Computed values

PBE+D3(BJ) predicts that orthorhombic BPS₄ (space group I222) has a calculated minimum direct energy gap of 2.103 eV. In the lab, BPS4 (alloy, Ibam) shows a band gap of 3.3 eV (UV-vis-NIR spectroscopy).
HSE06@PBE gives monoclinic Li₅SbO₅ (space group C2/m) a calculated minimum direct energy gap of 5.133 eV.
HSE06@PBE predicts that a nanosheet of ordered InSe₀.₅S₀.₅ has a calculated minimum direct energy gap of 2.638 eV.
HSE06 gives tetragonal SnPb₃S₂Te₂ (space group P4/mmm) a calculated minimum direct energy gap of 0.183 eV.